Calculated properties

compound & space group & system & experimental value & functional & volume [Å³/atom] \\
\hline
rhombohedral Ta8Ru & R-3, no. 148 & - & - & r2SCAN+rVV10 & 17.3 \\
Sc2Ir6B & Fm-3m & - & - & DFT-PBEsol & 14.1 \\
rhombohedral HgZnTeS & R3m, no. 160 & - & - & DFT-r2SCAN & 27.1 \\
rhombohedral Y2(CN2)3 & R-3c, no. 167 & - & - & DFT-HSE06 & 16.2 \\
D019 Ti3Ga & P63/mmc, no. 194 & - & volume 16.54 Å³/atom (diffraction) & DFT-PBEsol & 15.7 \\
Y3SbTe2 & Immm & - & - & r2SCAN+rVV10 & 29.2 \\
NdCoSi2 & Cmcm & - & - & DFT-r2SCAN & 17.1 \\
monoclinic MgHg2Te3 & Cc, no. 9 & - & - & DFT-r2SCAN & 34.9 \\
triclinic Cu2WO4 & P-1, no. 2 & - & Cu2WO4 (P1): volume 12.58 Å³/atom (diffraction) & DFT-HSE06 & 13.7 \\
orthorhombic LaRhGa2 & Cmmm, no. 65 & - & - & DFT-PBEsol & 20.2 \\
monoclinic Ba2ErV3O11 & P21/c, no. 14 & - & - & r2SCAN+U & 15.0 \\
alpha-LaB3O6 & - & - & volume 10.60 Å³/atom (diffraction) & DFT-HSE06 & 10.6 \\
monoclinic CaY2Te4 & C2/m, no. 12 & - & - & DFT-r2SCAN & 35.3 \\
GaPO4 & F-43m & - & GaPO4 (P3121): volume 12.60 Å³/atom (173 K, diffraction) & DFT-PBEsol & 18.8 \\
α-MoGe2 & - & - & volume 15.65 Å³/atom (diffraction) & r2SCAN+rVV10 & 15.6 \\
Ba2Mn2Bi2O & P63/mmc & - & volume 28.68 Å³/atom (diffraction) & DFT-r2SCAN & 28.9 \\
tetragonal Zn2SnS4 & I-42m, no. 121 & - & - & DFT-r2SCAN & 22.6 \\
trigonal Ba3P6O6N8 & P-3, no. 147 & - & volume 13.03 Å³/atom (297 K, diffraction) & DFT-HSE06 & 13.2 \\
NaCl-type HgS & - & - & HgS (F-43m): volume 25.05 Å³/atom (diffraction) & DFT-r2SCAN & 21.0 \\
Y2Te3 & Fddd & - & - & DFT-HSE06 & 35.2 \\
SrZr5O11 & Cmcm & - & - & DFT-r2SCAN & 14.8 \\
rhombohedral YHfZr2N4 & R3m, no. 160 & - & - & DFT-r2SCAN & 12.5 \\
monoclinic In5Se5Br & P21/m, no. 11 & ISPIN = 1 & In5Se5Br (Pmn21): volume 26.48 Å³/atom (diffraction) & r2SCAN+rVV10 & 26.8 \\
tetragonal Cu2NiO3 & I4/mmm, no. 139 & - & - & DFT-r2SCAN & 9.5 \\
hexagonal Ca3PtIn3Ge2 & P-62m, no. 189 & - & - & DFT-r2SCAN & 22.9 \\
hexagonal ZnSc4N3 & P63/mmc, no. 194 & - & - & DFT-r2SCAN & 13.6 \\
Ag2Ga2SeS3 & C2 & - & - & r2SCAN+rVV10 & 22.0 \\
orthorhombic BaAgBiSe3 & Cmcm, no. 63 & - & - & r2SCAN+rVV10 & 27.5 \\
monoclinic perovskite BiScO3 & - & - & BiScO3 (C2): volume 13.73 Å³/atom (diffraction) & r2SCAN+rVV10 & 13.6 \\
monoclinic SrTi(PO4)2 & C2/c, no. 15 & - & volume 12.90 Å³/atom (293 K, diffraction) & DFT-HSE06 & 13.1 \\
orthorhombic Hf4Zr4N5 & Pmm2, no. 25 & - & - & DFT-r2SCAN & 14.6 \\
tetragonal Cu2AlBS4 & I-4, no. 82 & - & - & DFT-r2SCAN & 16.2 \\